First-principles data

- Li6AsSb (P-6m2): HSE06 calculated smallest direct gap 2.222 eV
- Y2GeC (No. 166), in the Y2SnC lattice: r2SCAN+SOC density of states within about 0.2 eV of the Fermi level 0.236 states/eV per atom, mean Fermi velocity 7.138 10⁵ m/s
- ordered Mg0.25Cd0.75Te (No. 12): PBEsol volume 26.8 Å³ per atom
- Li2CaSe2 (No. 164): PET-OMat-S (machine-learned potential) volume 21.4 Å³ per atom
- LiNbO3-type ZnGeO3 (R3c): r2SCAN lattice constant a 5.016 Å, lattice constant c 13.05 Å, density 6.516 g/cm³, mean distance to the nearest neighbour 1.892 Å, shortest distance from Ge to its first shell of neighbours 1.872 Å, longest distance from Ge to its first shell of neighbours 1.950 Å
- monoclinic Cu2GeS3, +1.5% equibiaxial strain in (001): r2SCAN+D3(BJ)-ATM calculated smallest direct gap 0.400 eV [lab value: unstrained Cu2GeS3 (Cc): band gap 1.65 eV (powder, 295 K, quantum-efficiency edge)]
- Cd4ZnSeTe4 (I-4m2), -2.25% biaxial strain in the (001) plane, other dimensions held: HSE06 calculated smallest direct gap 1.571 eV, energy relative to the unstrained cell 10.07 meV/atom, mean in-plane stress, positive in tension -2.301 GPa
- Li3SbO4 (P-43n): r2SCAN formation energy -1.83 eV per atom
- MgTa3C (Pm-3m): LDA volume 15.6 Å³ per atom
- ordered SrSe0.8Te0.2 (No. 87): r2SCAN (remark: doubtful) mean electron effective mass 0.39 electron masses
- MoCo3 (No. 194), in the MoRh3 lattice: vdW-DF-C09 net magnetic moment 0.31 μB per atom
- Ca4AuGa (P4/mmm): r2SCAN density of states within about 0.2 eV of the Fermi level 0.659 states/eV per atom, Drude plasma energy (mean over directions) 4.088 eV, Drude plasma energy (in the basal plane) 4.165 eV, Drude plasma energy (along c) 3.929 eV, resistivity times mean free path, ρλ (mean over directions) 18.67 10⁻¹⁶ Ω m², resistivity times mean free path, ρλ (in the basal plane) 18.39 10⁻¹⁶ Ω m²